Computed values

At the PET-OMat-S (machine-learned potential) level, PtCo3GeSi3 [R3] (in the unit cell of Co3NiGeSi3) shows a lowest ω_opt(Γ) (< 0 if imaginary) of 129.9 cm^-1.
According to PET-MAD-S 1.6+D3(BJ) (machine-learned potential), PoTeSe4 [P2/m] has a compression modulus of 29 GPa.
According to GGA-PBEsol, SnInAu2 [I-4m2] (in the unit cell of Au2PdSn) has a basal-plane ρλ of 8.367 10⁻¹⁶ Ω m² and a bulk resistivity × MFP, c direction of 8.929 10⁻¹⁶ Ω m².
At the PBEsol+D3(BJ) level, elemental nitrogen (N) [Immm] shows a computed band gap of 7.2 eV. When N2 (Pa-3) is measured, the optical gap is 8.5 eV (film, 6 K, VUV absorption).
According to G0W0+BSE, Ba2NaKBr6 [R3] (-1.5% biaxial strain parallel to (0001)) has a refractive index at 589 nm including excitonic effects of 1.743.
At the HSEsol+SOC level, Mg2Ca7SrBa2 [I4mm] shows a density of states within about 0.4 eV of the Fermi energy of 0.893 states/eV per atom.
According to LDA, NaTe [P63/mmc] has a volume per atom of 30 Å^3/atom.
At the HSE level, dinickel germanide (Ni2Ge) [P63/mmc] (remark: without LO-TO splitting) shows a highest optical phonon frequency at Γ of 298 cm^-1.
At the GGA-PBEsol level, Ni4SeO3 [I-42m] shows a polycrystalline longitudinal sound velocity of 5.529 km/s, a transverse sound velocity v_t of the polycrystalline aggregate of 2.194 km/s and a Debye characteristic temperature from elastic data of 328.0 K.
According to GGA-PBEsol, VW2Al3 [P4/mmm] has a lowest ω_opt(Γ) (< 0 if imaginary) of 107.8 cm^-1.
According to PBEsol+D3, C2H3AgClN [P21/m] (3 GPa) has a computed smallest valence-to-conduction band gap at the same k-point of 2.746 eV.
At the RS-DDH level, ScYNa2SeS3 [Pm] shows a computed band gap of 3.1 eV.